Simulation summary

Task: estimate the GGA-PBEsol result for BaIrF6 (R-3m) (+1.5% uniaxial strain along [11-20]).
Answer: average volume per atom 15 Å³/atom
Experiment gives unstrained BaIrF6 (R-3) a volume of 14.38 Å³/atom (293 K, diffraction).

Task: estimate the r²SCAN result for InGa4AlP6 (Pmm2) (+1% uniaxial strain along [001]).
Answer: average volume per atom 21 Å³/atom

Q: What does MACE-MPA-0 (machine-learned potential) give for orthorhombic Ag1 Au1 In8 (C222)?
A: The average volume per atom is 26 Å³/atom.

Task: estimate the GGA-PBEsol result for Y6RuO12 (R-3).
Answer: average volume per atom 13 Å³/atom

Q: What does r²SCAN give for fergusonite yttrium niobate (-2.25% biaxial strain in the (010) plane)?
A: The average volume per atom is 12 Å³/atom.
Experimentally, unstrained YNbO4 (C2/c) has a volume of 12.36 Å³/atom (diffraction).

Task: estimate the r²SCAN result for orthorhombic C1 Ge1 La1 Zn2 (Cmcm).
Answer: average volume per atom 18 Å³/atom

Task: estimate the GGA-PBEsol result for tetragonal Hf1 Ni1 Ru1 V1 (P4mm).
Answer: average volume per atom 14 Å³/atom

Q: What does GGA-PBEsol give for Al5Ga2P6As (R3m)?
A: The average volume per atom is 21 Å³/atom.

Task: estimate the mBEEF result for Sn4S3Te (Amm2) (+0.8% biaxial strain in the (100) plane).
Answer: average volume per atom 28 Å³/atom

Q: What does GGA-PBEsol give for monoclinic Al3 B1 N1 P3 (Cm) (+1% biaxial strain in the (010) plane)?
A: The average volume per atom is 16 Å³/atom.

Q: What does MACE-MPA-0+D3(BJ) (machine-learned potential) give for monoclinic C4H9PO4S (Pc) (+3% uniaxial strain along [001])?
A: The average volume per atom is 11 Å³/atom.

Q: What does GGA-PBEsol give for tetragonal H1 N1 Zr1 (P4/nmm)?
A: The average volume per atom is 11 Å³/atom.

Task: estimate the HSE result for SrRuCuZn (R3m).
Answer: average volume per atom 21 Å³/atom

Q: What does PBEsol+U give for Zn3HgS3Se (Amm2)?
A: The average volume per atom is 21 Å³/atom.

Q: What does GGA-PBEsol give for Cs2HgSe2 (C2/m) (+2.4% biaxial strain in the (001) plane)?
A: The average volume per atom is 43 Å³/atom.
Experiment gives unstrained Cs2HgSe2 (Pbam) a volume of 39.83 Å³/atom (100 K, diffraction).

Q: What does PET-OMat-S (machine-learned potential) give for cubic lithium gallium nitride (Ia-3) (-2% biaxial strain in the (110) plane)?
A: The average volume per atom is 9 Å³/atom.
In the lab, unstrained Li3GaN2 (Ia-3) shows a volume of 9.20 Å³/atom (diffraction).